Simulation summary

When Al₂AsSb (P4̄m2) is calculated with PBE+D3(BJ), the stiffness matrix element C13 is 47.00 GPa, the stiffness matrix element C33 is 92.96 GPa, the stiffness matrix element C44 is 43.43 GPa, the Poisson's ratio (Hill) is 0.270, the Vickers hardness H_V from an empirical formula is 5.115 GPa and the isotropic aggregate V_P is 5.169 km s⁻¹.
As measured, GaAs (F-43m) at ambient pressure has a volume of 22.59 Å³/atom (diffraction). We ran DFT (PBE) on zinc-blende gallium arsenide (under 6 GPa pressure) and found that its V/N is 22 Å³ per atom.
When Mg₃PbS₄ (Pm3̄m) is calculated with DFT (LDA), the isotropic aggregate V_P is 5.566 km s⁻¹, the isotropic aggregate V_S is 3.221 km s⁻¹ and the Debye temperature from elastic constants is 396.1 K.
When AgAl (P6̄m2) is calculated with DFT (PBE) (remark: without LO-TO splitting), the highest-frequency Γ mode without LO–TO splitting is 249 cm-1.
We ran DFT (PBE) on AlB2-type niobium diboride (P6/mmm) and found that its V/N is 9 Å³ per atom.
Measurements on CdS (P63mc) find a thermal conductivity of 15.9 W/(m K) (287 K). When zinc-blende cadmium sulfide (F4̄3m) is calculated with DFT (PBEsol), the lattice thermal conductivity (κ_xx + κ_yy + κ_zz)/3 at room temperature is 14.90 W m⁻¹ K⁻¹ and the mean phonon thermal conductivity κ_ph at room temperature, excluding phonon-isotope scattering is 15.68 W m⁻¹ K⁻¹.
In experiments on BAs (F-43m), the shear modulus is 128 GPa (zincblende, single crystal, averaged), the Young's modulus is 388 GPa (cubic, single crystal), the C11 is 291 GPa (single crystal, 295 K, picosecond interferometry), the C12 is 76 GPa (single crystal, 295 K, picosecond interferometry) and the C44 is 149 GPa (cubic, single crystal, 298 K). We ran DFT (PBEsol) on cubic boron arsenide (F4̄3m) and found that its modulus of rigidity (Hill average) is 128.0 GPa, its Hill-averaged Young's modulus is 294.7 GPa, its stiffness matrix element C11 is 277.0 GPa, its stiffness matrix element C12 is 72.88 GPa and its stiffness matrix element C44 is 148.8 GPa.
We ran DFT (PBEsol) on B₃N₂As (I4̄m2) and found that its E_f is -0.3 eV per atom.
When TiRh₂In (Fm3̄m) is calculated with PET-OMAD-S (machine-learned potential), the E_f is -0.7 eV per atom.
We ran DFT (r2SCAN) on CuCd (P4/mmm) (lattice fixed to that of PdCd) and found that its density of states within about 0.2 eV of the Fermi energy is 0.261 states/eV per atom.
We ran DFT (PBEsol) on lanthanum monotelluride (LaTe) (P6₃/mmc) and found that its out-of-plane (c-axis) ρλ product is 14.28 10⁻¹⁶ Ω m².
When HfIr3 (Pm-3m) (+2.4% biaxial strain in the (001) plane, other dimensions held) is calculated with DFT (PBEsol), the in-plane ρ_0 × λ (⊥ c) is 8.454 10⁻¹⁶ Ω m², the out-of-plane (c-axis) ρλ product is 7.535 10⁻¹⁶ Ω m², the strain energy E_s is 34.66 meV per atom and the mean biaxial stress (tension positive) is 14.39 GPa.
When sodium azide (NaN₃) (R3̄m) (uniaxially strained by +3% along [0001], zero transverse strain) is calculated with DFT (PBEsol), the average electron effective mass is 1.48 m0.
We ran DFT (LDA) on YScN₂ (P4̄m2) and found that its wavenumber of the lowest-lying optical phonon at the Brillouin zone centre (negative if imaginary) is 208.1 cm-1.
In the lab, unstrained Na2Te (Fm-3m) shows a volume of 32.42 Å³/atom (diffraction). We ran SCAN on antifluorite sodium telluride (-1.6% strain applied along the [110] axis) and found that its V/N is 31 Å³ per atom.
In the lab, unstrained SnO2 (P42/mnm) shows an electron mass of 0.3 m_e (density-of-states). We ran DFT (PBEsol) on rutile tin dioxide (ε_biax = -1% in the (001) plane) and found that its average electron effective mass is 0.18 m0.
We ran DFT (PBEsol) on TaMo₂ (I4/mmm) and found that its stiffness matrix element C13 is 166.6 GPa, its stiffness matrix element C33 is 435.5 GPa, its stiffness matrix element C44 is 102.5 GPa, its Poisson's ratio (Hill) is 0.306, its isotropic aggregate V_P is 5.675 km s⁻¹ and its isotropic aggregate V_S is 3.002 km s⁻¹.
When WTaC₂ (Imm2) is calculated with DFT (PBEsol), the E_f is -0.2 eV per atom.
We ran AM05 on TaWTiRu (F4̄3m) and found that its density of states within about 0.2 eV of the Fermi energy is 0.539 states/eV per atom and its average electron speed at the Fermi level is 4.753 10⁵ m/s.
When γ-TiAl (P4/mmm) (-1.5% biaxial strain in the (001) plane) is calculated with optB88-vdW, the density of states within about 0.2 eV of the Fermi energy is 0.918 states/eV per atom, the average electron speed at the Fermi level is 3.657 10⁵ m/s, the Drude ħω_p (rms average over x, y and z) is 4.941 eV, the Drude plasma frequency for light polarized in the basal plane is 5.141 eV, the Drude plasma energy ħω_p along the c axis is 4.513 eV and the orientationally averaged ρλ figure of merit is 8.592 10⁻¹⁶ Ω m².
We ran PET-OMAD-S (machine-learned potential) on MgZn₂Te₃ (P3m1) and found that its V/N is 30 Å³ per atom.
Experiment gives RbYS2 (R-3m) a = 4.044 Å (X-ray diffraction). We ran DFT (PBEsol) on RbYS₂ (R3̄m) and found that its lattice parameter a is 4.017 Å, its lattice parameter c is 22.66 Å, its crystal density is 3.753 g/cm^3, its avg. NN distance r_NN is 2.876 Å, its minimum first-shell distance around S is 2.743 Å and its largest S–ligand distance in the first coordination shell is 2.743 Å.
When Ti₃AlC (Pm3̄m) is calculated with TPSS, the density of states within about 0.2 eV of the Fermi energy is 0.579 states/eV per atom.
When InGa₂N₃ (P3m1) is calculated with DFT (PBEsol), the stiffness matrix element C33 is 345.7 GPa, the stiffness matrix element C44 is 65.92 GPa, the Poisson's ratio (Hill) is 0.290, the Vickers hardness H_V from an empirical formula is 12.03 GPa, the isotropic aggregate V_P is 6.464 km s⁻¹ and the isotropic aggregate V_S is 3.514 km s⁻¹.
Experiment gives SrF2 (Fm-3m) a volume of 15.54 Å³/atom (diffraction). We ran PET-OMat-S (machine-learned potential) on cubic SrF2 (Fm-3m) and found that its V/N is 17 Å³ per atom.
We ran WC on NbRuAl2 (I-4m2) and found that its density of states within about 0.2 eV of the Fermi energy is 0.535 states/eV per atom and its average electron speed at the Fermi level is 3.710 10⁵ m/s.
In the lab, CdTe (F-43m) shows a shear modulus of 14 GPa (polycrystal, 298 K). In the lab, CdTe (phase not stated) shows a Young's modulus of 35.9 GPa (polycrystal, 77 K, hot-pressed Irtran). In the lab, CdTe (zincblende, F-43m) shows a Poisson's ratio of 0.41 and a longitudinal speed of sound of 3.35 km/s. We ran DFT (PBEsol) on rock-salt CdTe (Fm-3m) and found that its density of states within about 0.2 eV of the Fermi energy is 0.438 states/eV per atom, its average electron speed at the Fermi level is 5.802 10⁵ m/s, its modulus of rigidity (Hill average) is 21.76 GPa, its Hill-averaged Young's modulus is 57.85 GPa, its Poisson's ratio (Hill) is 0.329 and its isotropic aggregate V_P is 3.410 km s⁻¹.
Measurements on BP (F-43m) find a band gap of 2.0 eV (adamantine, 300 K). When zinc-blende boron phosphide is calculated with PBE0, the calculated band gap is 2.8 eV.
When unstrained Li (Im-3m) is measured, the resistivity is 8.55 μΩ cm (273 K, conductivity). When unstrained Li (bcc, Im-3m) is measured, the resistivity is 8.55 μΩ cm (273 K). When unstrained Li (phase not stated) is measured, the electron–phonon coupling constant is 0.25 (point-contact (transport-like) lambda, free-electron model, point-contact spectroscopy). When hcp Li (P63/mmc) (+3% uniaxial strain along [0001], other dimensions held) is calculated with DFT (PBEsol), the phonon resistivity ρ_ph perpendicular to c at room temperature is 9.332 uOhm cm, the ρ_ph(300 K) along c is 10.24 uOhm cm, the electron-phonon coupling parameter is 0.348 and the electron mean free path at room temperature is 10.89 nm.
When MoW₇ (Im3̄m) is calculated with rVV10, the density of states within about 0.2 eV of the Fermi energy is 0.471 states/eV per atom.
We ran MACE-MPA-0 (machine-learned potential) on BaCu₂S₂ (I4/mmm) and found that its E_f is -0.9 eV per atom.
We ran DFT (PBEsol) on Al₂PAs (P4̄m2) (ε_biax = -1% in the (001) plane) and found that its direction-averaged hole mass m_h (harmonic mean) is 0.282 m0, its modulus of rigidity (Hill average) is 42.67 GPa, its Hill-averaged Young's modulus is 109.2 GPa, its stiffness matrix element C11 is 150.1 GPa and its stiffness matrix element C12 is 35.21 GPa.